Computed values

1. antiperovskite Nd3InN (No. 221): DFT (r2SCAN) average volume per atom 25.4 Å³ per atom [expt.: volume = 24.70 Å³/atom (diffraction)]
2. Sc4SnS2 (No. 166): DFT (r2SCAN) average volume per atom 20.7 Å³ per atom
3. Mg2CdZnS4 (No. 31): r2SCAN+rVV10 average volume per atom 22.2 Å³ per atom
4. Cd3In2S6 (No. 8): r2SCAN+rVV10 average volume per atom 25.6 Å³ per atom